Simulation summary

As measured, unstrained CdS (P63mc) has a band gap of 2.42 eV.
Task: estimate the DSH result for wurtzite CdS (space group P6<sub>3</sub>mc) (under +2.25% shear between [0001] and [1-100]).
Answer: calculated band gap 2.55 eV

Q: What does HSEsol give for trigonal K<sub>6</sub>O<sub>2</sub>S (space group P-31m)?
A: The calculated band gap is 2.02 eV.